Crystal  Space group  Case  Functional  Remark  Result  expt.
SrAu₂Ge₂  No. 69  -  PBEsol  -  density of states within about 0.4 eV of the Fermi energy 0.337 states/eV per atom  -
(010)-oriented In₃Ga₂As₅ surface  No. 8  4.2 Å thick layer  PBE+D3(BJ)  doubtful: it includes the strain energy of another functional's geometry  surface energy per unit area 0.57 J/m2  -
stishovite (SiO2)  P42/mnm  (001) surface, 4.0 Å film  r²SCAN+rVV10  -  IP 7.27 eV  SiO2 (amorphous): ionisation energy 9.4 eV
Al4As3P  P-43m  -  PET-MAD-S 1.6 (machine-learned potential)  -  isotropic shear modulus μ (Hill approximation) 41.69 GPa; Hill-averaged Young's modulus 104.4 GPa; highest Γ-point phonon frequency of the simulation cell 394.4 1/cm; E_mix (ref. AlP and AlAs, both F4̄3m) 5.120 meV per atom; ν (Hill average) 0.252; empirical Vickers hardness estimate 6.295 GPa  -
MnFe₂  No. 65  -  PET-OMat-S (machine-learned potential)  -  compression modulus 175 GPa  -
antifluorite Be₂B  -  -  PBEsol  -  volume per atom 7.9 Å^3/atom  volume 8.49 Å³/atom (diffraction)
NaMnAs  No. 129  -  PBE  -  a-axis lattice constant 4.106 Å; cell parameter along the c axis 7.099 Å  a = 4.199 Å (powder, 14 K, neutron diffraction)
AgCoAl  No. 107  -  PBEsol  -  density of states within about 0.2 eV of the Fermi energy 0.482 states/eV per atom; mean Fermi velocity ⟨vF⟩ 4.245 10⁵ m/s  -